## Cs1 Na1 O1 (space group R-3m)
vdW-DF3-opt2 results
calculated difference between the minimum direct gap and the fundamental band gap of the freestanding monolayer: 0.15 eV
isolated-layer ionization energy IE (work function if metallic): 2.37 eV
vacuum level offset ΔE_vac between the two sides of an isolated layer: 0.00 eV
calculated bandgap difference ΔEg (isolated layer minus bulk crystal): -0.63 eV
net magnetic moment per unit area of a freestanding monolayer: 0 μB per nm²

## Ag2 Mn1 O3 (space group R-3m)
r²SCAN+U results
magnetic moment per atom: 0.50 Bohr magnetons per atom

## Ag1 Fe1 Mn1 O4 (space group P2/c)
r²SCAN+U results
E_form: -1.42 eV atom⁻¹

## Cu2V2O7 (space group C2/m)
DFT-PBEsol results
atomic volume: 14.7 Å^3/atom
measured: Cu2V2O7 (Fdd2): volume = 12.71 Å³/atom (diffraction)

## hexagonal close-packed technetium
DFT-r2SCAN results
atomic volume: 14.2 Å^3/atom
measured: volume = 14.30 Å³/atom (diffraction)

## Cr(OH)2F·H2O (space group P21)
r²SCAN+U+rVV10 results
remark: the magnetic order is undecided
site magnetic moment (max.): 2.43 Bohr magnetons
magnetization: 0.47 T
E(lowest non-FM order) − E(FM): 0.0 meV per magnetic atom

## Cl6 Cr1 K2 (space group Fm-3m)
DFT-PBEsol results
frontier d-electron bandwidth W: 0.38 eV
dominant hopping parameter t for the frontier d bands: 0.045 eV
on-site energy spread within the frontier d manifold: 0.00 eV

## MnTiO3 (space group R3c), start: HSE06
DFT (HSE06) results
bandgap of the HSE06 calculation used as input to G0W0: 3.37 eV

## TlMgCl3 (space group Pnma)
DFT-r2SCAN results
E_form: -1.78 eV atom⁻¹

## Ge1 Ni3 P2 (space group Cmc21)
DFT-r2SCAN results
centroid of the occupied nickel d states: -2.95 eV

## Ca3Mg3Sb4 (space group P63mc)
DFT-r2SCAN results
calculated band gap Eg: 0.84 eV

## N2 Nb4 S1 Si1 (space group P-6m2)
r²SCAN+rVV10 results
E_form: -0.93 eV atom⁻¹

## Al1 Ni6 Si1 (space group P4/mmm)
DFT-r2SCAN results
E_form: -0.43 eV atom⁻¹

## LaNi2SbO6 (space group P63/m), compare: mixture
PBE against the same mixture results
ΔE_PBE vs. competing-phase mixture: 5 meV per atom

## Eu1 Gd1 N2 (space group P4/mmm)
DFT-r2SCAN results
E_form: -1.43 eV atom⁻¹

## F6 Sr1 Th1 (space group P-6)
PBE0 results
calculated band gap Eg: 10.02 eV